We ran hybrid DFT (HSE06) on LuSF (R-3m) and found that its theoretical E_gap is 3.4 eV.
When Rb2AgVSe4 (Fddd) is calculated with r²SCAN+rVV10, the lowest optic-mode frequency ω_opt,min is 14 cm^-1, the highest phonon frequency at Γ with the non-analytical term correction is 371 cm^-1 and the ν(Rb) for oscillation in unison with its own images is 75 cm^-1.
We ran DFT (r2SCAN) on orthorhombic ZnHgI4 (Pban, #50) and found that its average in-plane electron effective mass (r2SCAN) is 0.24 m_e.
When monoclinic CuPSe (Cc, #9) is calculated with DFT (r2SCAN), the D_calc is 5.00 g/cc and the E_coh is 3.44 eV per atom.
When hexagonal InSmO3 (P63cm, #185) (temperature: 300) is calculated with DFT (r2SCAN), the LTC in the direction of easiest heat flow at 300 K from the phonon Boltzmann equation at the r2SCAN level is 14.02 W/(m·K), the isotopically pure average lattice thermal conductivity at 300 K (r2SCAN, BTE) is 14.02 W/(m·K), the four-phonon contribution to the total scattering rate of heat-carrying phonons at 300 K (BTE, r2SCAN) is 3 % and the phonon mean free path at 50% cumulative lattice thermal conductivity at 300 K (BTE, r2SCAN) is 179.3 nm.
When cubic PbMgLi2 (Fm-3m, #225) is calculated with linear response in r²SCAN, the λ_ep is 0.44.
When tetragonal SnK2Te5 (I4/mcm, #140) is calculated with r²SCAN+rVV10 with independent particles and HSE06's gap, where absorption reaches 1 per μm (remark: by direct transitions alone, 0.19 eV above the indirect gap), the optical absorption edge taken at α = 1 μm⁻¹ is 1.23 eV.
When CsCl-type YTl (Pm-3m) is calculated with anisotropic Eliashberg theory in PBEsol, the superconducting transition temperature from anisotropic Eliashberg theory is 0.2 K.
We ran the Bethe-Salpeter equation (on r²SCAN's bands) on KBaCeTaO6 (F-43m) and found that its BSE binding energy of the lowest singlet exciton is 0.899 eV, its splitting between the lowest singlet and the lowest bright exciton is 323 meV, its first bright exciton's total oscillator strength is 1.49 per nm³ and its exciton singlet–triplet splitting is 3.3 meV.
When Ruddlesden-Popper TiSr2O4 is calculated with hybrid DFT (HSE06), the theoretical E_gap is 3.5 eV. As measured, it has a band gap of 3.52 eV (powder, 295 K, diffuse reflectance).
When monoclinic SnLi2Se3 (Cc, #9) is calculated with DFT (r2SCAN), the volume is 26 Å³/atom. Measurements on it find a volume of 25.08 Å³/atom (173 K, diffraction).
When K2ZnBr4 (P21/m) is calculated with r²SCAN+rVV10, the D_calc is 3.44 g/cc, the decomposition energy ΔE_d (compound minus competing phases) is -17 meV atom⁻¹ and the E_coh is 2.95 eV per atom.
We ran DFT (r2SCAN) on rhombohedral CaCs4F6 (R-3c, #167) and found that its volume is 24 Å³/atom.
When Ca(OH)F (P213) (gap: HSE06, wavelength: 193, thickness: 500) is calculated with r²SCAN with independent particles and HSE06's gap, the polarization anisotropy of the absorption onset is 0.00 eV, the absorption coefficient at 193 nm is 0.00 per μm, the ε_∞ (IPA) is 2.36 and the constringence is 76.1.
When trigonal CdSb2O6 (P-31m, #162) is calculated with a calculation of effective masses (r²SCAN on HSE06's structure, without spin-orbit coupling), the lowest hole effective mass in any crystal direction is 2.01 m_e, the highest hole effective mass in any crystal direction is 13.94 m_e, the energy separation between the highest and second-highest valence bands at the VBM k-point is 0.32 eV, the minimum vertical separation between the two lowest conduction bands near the CBM (r2SCAN) is 4.17 eV and the minimum VB1–VB2 splitting over states near the VBM is 0.03 eV.
We ran r²SCAN+rVV10 on orthorhombic TlSCN (Pbcm, #57) (remark: without LO-TO splitting) and found that its highest-frequency Γ mode without LO–TO splitting is 2047 cm^-1.
When trigonal Ba3Ga3Ge2TaO14 (P321, #150) is calculated with DFT (r2SCAN), the D_calc is 5.75 g/cc, the decomposition energy ΔE_d (compound minus competing phases) is -22 meV atom⁻¹ and the E_coh is 5.64 eV per atom.
We ran r²SCAN+rVV10 on cubic VK3O4 (I-43m, #217) and found that its theoretical E_gap is 4.3 eV.
We ran DFT (r2SCAN) on MgTiO2(OH)2 (Pm) and found that its magnetic moment per atom is 0.0 μB/atom.
We ran DFT (r2SCAN) on rhombohedral SnNi3SbS2 (R-3m, #166) and found that its D_calc is 6.97 g/cc, its decomposition energy ΔE_d (compound minus competing phases) is 55 meV atom⁻¹, its E_coh is 4.00 eV per atom and its Fermi-level density of states is 0.30 per eV per atom.
We ran hybrid DFT (HSE06) on NiAs-type MnSe and found that its theoretical min. direct gap is 2.63 eV. Measurements on MnSe (F-43m) find a band gap of 3.4 eV (film).
When NaBi3O4I2 (Amm2) is calculated with hybrid DFT (HSE06), the theoretical min. direct gap is 3.11 eV, the D_calc is 7.46 g/cc and the decomposition energy ΔE_d (compound minus competing phases) is -23 meV atom⁻¹.
We ran hybrid DFT (HSE06) on orthorhombic InTlCl2 (Amm2, #38) and found that its theoretical min. direct gap is 2.17 eV.
When trigonal KB4N4Cl (P3m1, #156) is calculated with DFT (r2SCAN), the theoretical E_gap is 4.8 eV.